DFT results

Task: estimate the PET-OMAD-S (machine-learned potential) result for wurtzite magnesium selenide (remark: without LO-TO splitting).
Answer: highest-frequency Γ mode without LO–TO splitting 284 cm^-1

Task: estimate the DFT-PBEsol result for TiZr2NbN4 (P-6m2, no. 187) (remark: without LO-TO splitting).
Answer: highest-frequency Γ mode without LO–TO splitting 668 cm^-1

In the lab, unstrained SrO (NaCl structure, Fm-3m) shows a smallest direct gap of 5.79 eV (2 K, at X).
Task: estimate the HSE06@PBE result for rock-salt SrO (Fm-3m) (-1% biaxial strain in the (111) plane).
Answer: calculated smallest direct gap 5.066 eV

In the lab, unstrained C (Fd-3m) shows a volume of 5.67 Å³/atom (diffraction).
Task: estimate the DFT-PBEsol result for C (Fd-3m) (+0.8% uniaxial strain along [001]).
Answer: average volume per atom 5.6 Å^3/atom

Q: What does DFT (r2SCAN) give for alpha-germanium telluride (R3m, no. 160) (+2.4% biaxial strain in the (0001) plane, other dimensions held)?
A: The total energy per atom referenced to zero strain is 10.15 meV atom⁻¹ and the mean in-plane stress (negative in compression) is 2.409 GPa.

Q: What does hybrid DFT (HSE06) give for antifluorite sodium sulphide (Fm-3m, no. 225)?
A: The calculated bandgap is 3.54 eV.

In the lab, PbFCl (P4/nmm) shows a volume of 20.40 Å³/atom (diffraction).
Q: What does PET-OMAD-S (machine-learned potential) give for matlockite (PbFCl) (P4/nmm)?
A: The average volume per atom is 19.9 Å^3/atom.

Q: What does DFT (r2SCAN) give for ZrSiC2 (P3m1, no. 156) (remark: doubtful)?
A: The harmonic average of the effective mass of holes over crystal directions is 0.425 mₑ.

Q: What does DFT (r2SCAN) give for B2AsBi (P-4m2, no. 115) (on the lattice of B2AsSb)?
A: The mean nearest-neighbor separation is 2.135 angstrom and the mean distance d_avg of the 4 nearest atoms from the Bi site is 2.273 angstrom.

Q: What does optB88-vdW give for rutile-type iridium oxide (-2.25% biaxial strain in the (100) plane)?
A: The D(E) averaged from about 0.2 eV below to about 0.2 eV above EF is 0.511 states/eV per atom, the total energy per atom referenced to zero strain is 11.22 meV atom⁻¹ and the mean in-plane stress (negative in compression) is -7.173 GPa.

In experiments on TiOs (Pm-3m), a = 3.077 Å (B2).
Task: estimate the DFT-PBEsol result for B2 TiOs.
Answer: crystal density 13.78 g cm⁻³, mean nearest-neighbor separation 2.651 angstrom, a-axis lattice constant 3.061 angstrom and mean distance d_avg of the 8 nearest atoms from the Os site 2.651 angstrom

Q: What does DFT (LDA) give for elpasolite cesium silver bismuth chloride (at 2 GPa)?
A: The average electron effective mass is 0.36 mₑ.